When orthorhombic I (Cmce) is calculated with DFT (LDA), the a is 7.146 Å, the b-axis lattice constant is 4.333 Å and the lattice parameter c is 9.524 Å. As measured, it has a = 4.79 Å (oC8, on the paper's own axes).
We ran vdW-DF2 on empressite (AgTe) (remark: it relaxed far from the starting structure) and found that its a is 21.807 Å, its b-axis lattice constant is 9.257 Å and its lattice parameter c is 5.047 Å. Experiment gives it a = 20.1, b = 8.882, c = 4.614 Å (diffraction, on the paper's own axes).
When CaF2 (Fm-3m) is calculated with revPBE, the a is 5.587 Å. In experiments on CaF2 (Fm-3m), a = 5.45 Å.
We ran rev-vdW-DF2 on Pt (Fm-3m) and found that its a is 3.950 Å. In the lab, it shows a = 3.916 Å (fcc, 293 K).